DFT results

Compound; Space group; System; Functional; Computed min. direct gap [eV]; experiment
M'-YTaO4; P2/c; -; PBE; 4.442; YTaO4 (C2/c): band gap = 5.0 eV (transmittance)
TiO2 (titanium dioxide); Pnma; -; HSE06; 4.982; TiO2 (anatase, I41/amd): smallest direct gap = 3.5 eV
SnS2 (tin disulfide); Fd-3m; (001) surface plane, 10.6 Å film; HSE06@PBE; 1.739; bulk SnS2 (CdI2 type (C6), P-3m1): smallest direct gap = 2.88 eV (direct transition, optical absorption)
thortveitite-type Cd2As2O7; C2/m; (110) surface, 5.6 Å film; PBE; 2.039; -